Computed values

1. PbGeSi₆C₆Sn₂ [Pm]: MACE-MPA-0 (machine-learned potential) (remark: doubtful: it includes the strain energy of another functional's geometry) formation energy 0.2 eV atom⁻¹
2. β-quartz SiO₂: DFT-r2SCAN (remark: doubtful: it includes the strain energy of another functional's geometry) formation energy -3.1 eV atom⁻¹; vs experiment: SiO2 (quartz, P3121): formation enthalpy -3.144 eV/atom (298 K)
3. LaCu₃Ni₂ [Cmmm]: SCAN (remark: doubtful: it includes the strain energy of another functional's geometry) formation energy -0.2 eV atom⁻¹; vs experiment: LaCu3Ni2 (P6/mmm): formation enthalpy -107.5 kJ/mol, or -0.1857 eV/atom (298 K)
4. GaVC₂ [P6₃mc]: DFT-PBEsol (remark: doubtful) formation energy 0.5 eV atom⁻¹
5. HfZrTi₂S₈ [P2/m]: PBE+D3(BJ) formation energy -1.5 eV atom⁻¹
6. VNiSi [F-43m]: DFT-PBEsol formation energy -0.4 eV atom⁻¹
7. LuSc₃Ga₂Al₂O₁₂ [R3]: SevenNet-0 (machine-learned potential) formation energy -3.0 eV atom⁻¹
8. MoAlB MAB phase [Cmcm]: DFT-PBEsol formation energy -0.5 eV atom⁻¹; vs experiment: formation enthalpy -132 kJ/mol (layered orthorhombic MoAlB, ceramic, 298 K, thermal analysis and calorimetry with literature data for MoB and Al)
9. In₂GaAl₂As₅ [Cm]: DFT-PBEsol formation energy -0.3 eV atom⁻¹
10. Cs₃KPb₂O₆ [Pm]: DFT-PBEsol formation energy -1.3 eV atom⁻¹
11. ordered GaTe₀.₂₅Se₀.₇₅ [P2/m]: PET-OMAD-S+D3(BJ) (machine-learned potential) formation energy -0.4 eV atom⁻¹
12. TaNbO₅ [P1]: DFT-r2SCAN formation energy -2.9 eV atom⁻¹